| Formula | Symmetry | Case | Method | Cell volume per atom [Å^3/atom] | lab value |
|---|---|---|---|---|---|
| β-quartz GeO2 | P6222, hexagonal | - | r2SCAN+rVV10 | 16.2 | GeO2 (P42/mnm): volume 9.23 Å³/atom (diffraction) |
| rhombohedral AgBiSe2 | R-3m, rhombohedral | - | DFT-LDA | 23.3 | volume 24.77 Å³/atom (diffraction) |
| SnSSe | P2/m, monoclinic | uniaxial [001] strain of +2% | PBE+D3(BJ) | 24.3 | - |
| TaW2Mo | P2/m, monoclinic | (001) biaxial strain, ε = +1.5% | EAM (force field) | 16.6 | - |
| PtTi3GeSi3 | Pm, monoclinic | - | DFT (PBE) | 16.1 | - |
| delta-WN | P-6m2 | +1.5% uniaxial strain along [11-20] | r2SCAN meta-GGA | 10.3 | unstrained WN (P-6m2): volume 10.23 Å³/atom (diffraction) |
| GeSi3O8 | C2 | - | DFT (PBEsol) | 14.8 | - |
| GaBP2 | R3m, rhombohedral | - | r2SCAN meta-GGA | 15.8 | - |